Task: estimate the r2SCAN result for Y3FeC2 (Pmmm).
Answer: atomic volume 19 Å^3/atom

Q: What does HSE06 give for Ba3ZrO5 (Cm)?
A: The atomic volume is 18 Å^3/atom.

Task: estimate the r2SCAN result for ordered In0.5Al0.5P (Pna21).
Answer: atomic volume 23 Å^3/atom

Task: estimate the r2SCAN+U result for BaZnO2 (C2/c) (no spin).
Answer: atomic volume 17 Å^3/atom
Measurements on BaZnO2 (P3121) find a volume of 16.84 Å³/atom (diffraction).

Q: What does r2SCAN give for Cu2IrO3 (C2/m)?
A: The atomic volume is 12 Å^3/atom.

Task: estimate the r2SCAN result for FeCrO2(OH)2 (Fdd2).
Answer: atomic volume 8 Å^3/atom

Q: What does r2SCAN+U+rVV10 give for Rb2NiMnCl6 (P4/mmm)?
A: The atomic volume is 24 Å^3/atom.

Q: What does r2SCAN give for ReB2 (P6/mmm)?
A: The atomic volume is 9 Å^3/atom.
When ReB2 (P63/mmc) is measured, the volume is 9.08 Å³/atom (diffraction).

Q: What does r2SCAN give for rock-salt CsF (Fm-3m)?
A: The atomic volume is 27 Å^3/atom.
Experiment gives it a volume of 27.11 Å³/atom (diffraction).

Task: estimate the r2SCAN+rVV10 result for Rb2(OH)2·H2O (P42cm).
Answer: atomic volume 16 Å^3/atom

Q: What does HSE06 give for Tl2SnF6 (P-3m1)?
A: The atomic volume is 18 Å^3/atom.

Task: estimate the HSE06 result for LaBS3 (Pna21).
Answer: atomic volume 21 Å^3/atom

Task: estimate the r2SCAN+rVV10 result for Cs2PtPo2 (Cmc21) (no spin).
Answer: atomic volume 41 Å^3/atom

Q: What does r2SCAN give for MnIrGe (Pnma)?
A: The atomic volume is 15 Å^3/atom.

Q: What does r2SCAN give for γ-GaSe?
A: The atomic volume is 26 Å^3/atom.
Measurements on GaSe (P63/mmc) find a volume of 24.24 Å³/atom (diffraction).

Q: What does r2SCAN+D4 give for (C2H8N)2(Br2)Br2 (Pbam)?
A: The atomic volume is 13 Å^3/atom.

Q: What does r2SCAN+rVV10 give for HfMoI7 (C2/m)?
A: The atomic volume is 38 Å^3/atom.

Q: What does PBE give for Ca3BrCl2F3 (C2/m)?
A: The atomic volume is 21 Å^3/atom.

Q: What does r2SCAN give for Ba2IrPt2B2 (C2/m)?
A: The atomic volume is 18 Å^3/atom.

Q: What does PBE give for NaCuMnS2 (P3m1)?
A: The atomic volume is 18 Å^3/atom.

Task: estimate the r2SCAN result for CuAuI2 (P3121).
Answer: atomic volume 31 Å^3/atom

Q: What does r2SCAN give for PbTiMoO6 (P312)?
A: The atomic volume is 14 Å^3/atom.

Q: What does PBE give for Re3S2I3Br2 (P-1) (no spin)?
A: The atomic volume is 37 Å^3/atom.

Task: estimate the r2SCAN result for CaAgAuAl2 (P4/nmm).
Answer: atomic volume 20 Å^3/atom

Q: What does r2SCAN give for LiPO3 (Cc)?
A: The atomic volume is 14 Å^3/atom.
In the lab, LiPO3 (P21/c) shows a volume of 11.91 Å³/atom (diffraction).

Q: What does r2SCAN give for KAgF3 (R-3c)?
A: The atomic volume is 16 Å^3/atom.
As measured, KAgF3 (Cmmm) has a volume of 16.10 Å³/atom (diffraction).

Q: What does r2SCAN+U give for Ba3GaO3(BO3) (P-3) (no spin)?
A: The atomic volume is 18 Å^3/atom.

Task: estimate the rev-vdW-DF2 result for SbSeI (R-3m).
Answer: atomic volume 33 Å^3/atom
When SbSeI (Pnma) is measured, the volume is 31.15 Å³/atom (diffraction).

Task: estimate the r2SCAN result for YIr4B4 (P42/nmc).
Answer: atomic volume 12 Å^3/atom

Q: What does r2SCAN+rVV10 give for CsNaBe2O3 (Cm)?
A: The atomic volume is 15 Å^3/atom.

Task: estimate the r2SCAN result for ThOF2 (P-3c1).
Answer: atomic volume 13 Å^3/atom

Q: What does r2SCAN+rVV10 give for Na2La2SnSe5 (C2/m)?
A: The atomic volume is 28 Å^3/atom.